| Crystal | Space group | Case | Theory | Remark | Result | experiment |
|---|---|---|---|---|---|---|
| GeAt2 | P63mc | - | GAM | - | computed Eg^dir 1.302 eV | - |
| V2Ni3 | Cmcm | - | r2SCAN meta-GGA | - | longitudinal sound speed in the polycrystalline material 6.263 km/s; transverse sound velocity vt of the polycrystalline aggregate 3.039 km/s; Debye temperature derived from elastic moduli 450.5 K | - |
| CaMg2Ag4 | I4/mmm | - | PBEsol+U+SOC | doubtful | N(E) within ~0.2 eV of EF 0.344 states/eV per atom | - |
| PbSrNBr | R3m | - | rev-vdW-DF2 | - | average electron effective mass 0.29 mₑ | - |
| LiGe2P3 | Cm | - | DFT-LDA | - | V/N 19.7 Å³/atom | - |
| Y2ScTiO6 | R-3 | - | DFT-LDA | - | maximum atom-resolved spin moment 0.600 μ_B | - |
| AgCrTeF2 | P4/mmm | spins 120° spiral | DFT (PBEsol) | - | mean NN distance 2.278 angstrom | - |
| cubic KCdF3 | - | - | DFT (PBEsol) | doubtful | directional harmonic mean hole mass ⟨1/mh*⟩⁻¹ 1.000 mₑ | - |
| SnGe2C3Si2 | P1 | +1.2% biaxial strain in the (001) plane | HSE06 hybrid DFT | - | first-shell Si bond distance (max.) 1.984 angstrom; strain perpendicular to the (001) plane -0.928 % | - |
| Pd7Al3 | C2/m | -0.8% biaxial strain in the (010) plane | MEAM (force field) | - | V/N 13.7 Å³/atom | - |
| MgCd2Te3 | Imm2 | - | LMBJ | - | computed E_gap 2.28 eV | - |
| Hf4AlC3 | P63/mmc | on the lattice of Hf4InC3 | HSE06 hybrid DFT | - | N(E) within ~0.4 eV of EF 0.181 states/eV per atom | - |
| TaW5Mo | Fmm2 | -4.5% biaxial strain in the (001) plane | r2SCAN meta-GGA | - | cell parameter a 3.036 angstrom; length of lattice vector b 4.308 angstrom; lattice parameter c 32.73 angstrom; mass density 18.56 g/cm3; mean NN distance 2.635 angstrom; minimum first-shell distance around Ta 2.635 angstrom | - |
| PbGaBO4 | Pnma | - | r2SCAN meta-GGA | - | V/N 12.3 Å³/atom | volume = 12.14 Å³/atom (299 K, diffraction) |
| Ti4PbSiN2 | P-6m2 | - | PET-OMat-S (machine-learned potential) | - | second-order elastic constant C44 81.48 GPa; ν (Hill average) 0.289; longitudinal sound speed in the polycrystalline material 5.985 km/s; transverse sound velocity vt of the polycrystalline aggregate 3.260 km/s; Debye temperature derived from elastic moduli 450.9 K | - |
| HgCd4SSe4 | R3m | - | HSE06 hybrid DFT | - | formation energy -0.66 eV atom⁻¹ | - |
| Sr2Mg2ZnHg3Si4 | Cm | - | PET-OMat-S (machine-learned potential) | - | compression modulus 51 GPa | - |
| GaSc2N3 | Imm2 | - | r2SCAN meta-GGA | - | V/N 13.5 Å³/atom | - |
| NbMoSiC3 | P3m1 | P3m1 order with 21% unlike pairs | PET-OMat-S (machine-learned potential) | doubtful: a label or description may not fit the structure that was computed | energy relative to the P3m1 ordering with 14% unlike pairs -12.42 meV/atom | - |
| Cr2GaC MAX phase | - | -2% biaxial strain in the (0001) plane | DFT (PBEsol) | - | V/N 10.5 Å³/atom | - |
| LaYO2Te | I4mm | - | HSE06 hybrid DFT | - | cell parameter a 4.012 angstrom; lattice parameter c 12.84 angstrom; mass density 6.228 g/cm3; mean NN distance 2.524 angstrom; minimum first-shell distance around Te 3.505 angstrom; first-shell Te bond distance (max.) 4.358 angstrom | - |
| ScGe2 | Cmcm | -2.4% biaxial strain in the (001) plane, other dimensions held | rev-vdW-DF2 | - | N(E) within ~0.2 eV of EF 0.376 states/eV per atom | - |
| CaCdPH | P63mc | - | HSE06 hybrid DFT | - | V/N 19.2 Å³/atom | - |
| GeAsSe | Pnna | +2.25% biaxial strain in the (001) plane, other dimensions held | CAM-B3LYP | - | computed Eg^dir 4.952 eV | - |